DFT results

We ran r²SCAN+U on Ni4Mn5F18 in P42/mnm and found that its formation energy is -2.66 eV per atom.

We ran DFT-r2SCAN on TiY2B4N in P6_3/mmc and found that its volume is 11.2 Å³ per atom.

We ran DFT-r2SCAN on Au2CsAs in P4_12_12 and found that its formation energy is -0.43 eV per atom.

When the (0 0 1) BiCaO2Cl surface in P2_1/m is calculated with r²SCAN+rVV10, the surface energy is 0.45 J/m².

When GaCsO2 in Ima2 (ISPIN = 1) is calculated with r²SCAN+U, the density is 5.46 g/cm³.

We ran DFT-r2SCAN on GaLi7Si2 in R-3m and found that its density is 1.98 g/cm³, its energy above competing phases is 1 meV/atom, its cohesive energy is 2.62 eV/atom and its states at Fermi level is 0.15 per eV per atom.

We ran DFT-r2SCAN on BeTa3ScC4 in P3m1 and found that its density is 11.06 g/cm³, its energy above competing phases is 85 meV/atom, its cohesive energy is 7.55 eV/atom and its states at Fermi level is 0.18 per eV per atom.

We ran DFT-r2SCAN on K2Si2O5 in R3 and found that its volume is 14.8 Å³ per atom. Measurements on K2Si2O5 (Cc) find a volume of 15.15 Å³/atom (150 K, diffraction).

We ran DFT-r2SCAN on Cr3ScMg2O8 in C2 and found that its volume is 10.7 Å³ per atom.

When Bi2KCl7 in Cmmm is calculated with DFT-HSE06, the calculated least direct gap is 2.99 eV and the calculated band gap with spin-orbit coupling is 2.09 eV.

We ran DFT-HSE06 on Rh2ZnSe4 in Fd-3m and found that its calculated least direct gap is 1.50 eV.

When Sr2Ac6O11 in R-3m is calculated with DFT-r2SCAN, the net magnetic moment is 0.00 μB per atom.

When NiF3 in P2/m is calculated with r²SCAN+U, the largest atomic moment is 1.35 μB, the magnetisation is 0.21 T, the size of the spin polarisation at Fermi level is 100 % and the lead of parallel spins over the best other order is 20 meV per magnetic atom.

We ran DFT-PBE on YKF4 in I4_1/amd and found that its volume is 15.5 Å³ per atom. Experiment gives YKF4 (P32) a volume of 15.83 Å³/atom (293 K, diffraction).

We ran r²SCAN+U on CoLaCaO4 in Cmmm and found that its formation energy is -2.72 eV per atom.

When GdAgSe2 in I4_1md is calculated with DFT-r2SCAN, the formation energy is -1.37 eV per atom.

We ran r²SCAN+U on BeNi2F9 in P1 and found that its density is 3.80 g/cm³ and its energy above competing phases is 44 meV/atom.

When KB2F7 in Pca21 (temperature: 300) is calculated with PET-MAD, anharmonic (SCPH), on a structure that the potential relaxed and DFT didn't, the lowest static frequency in the superlattice at 300 K by SCPH in a learned potential is -18 cm⁻¹, the static frequency of the softest mode that doubles the cell at 300 K by SCPH in a learned potential is -18 cm⁻¹, the static frequency of the lowest optical mode at Γ, if it's polar, at 300 K by SCPH in a learned potential is -18 cm⁻¹, the anharmonicity σ, with zero-point motion, at 300 K by SCPH in a learned potential is 0.34 and the anharmonicity σ, without zero-point motion, at 300 K by SCPH in a learned potential is 0.40.

We ran DFT-r2SCAN on h-TiBaO3 and found that its formation energy is -3.40 eV per atom. Measurements on TiBaO3 (P4mm) find a formation enthalpy of -1660 kJ/mol (298 K, Barin's thermochemical tables).

We ran DFT-PBE on Ba2Ge in Fm-3m and found that its net magnetic moment is 0.00 μB per atom.

When Cs3La2Bi3 in Pmmn is calculated with r²SCAN+rVV10, the formation energy is -0.76 eV per atom.

When CuAgF4 in P2_1/c is calculated with r²SCANh, the calculated least direct gap is 1.19 eV and the density is 5.57 g/cm³.

We ran DFT-r2SCAN on ULi2O4 in C2/m and found that its density is 5.96 g/cm³, its energy above competing phases is 21 meV/atom and its cohesive energy is 5.75 eV/atom.

When Cs3FrCl4 in Im-3m is calculated with a fit to the RPA's screening (on r²SCAN's bands), the inverse range of the screening is 1.27 Å⁻¹.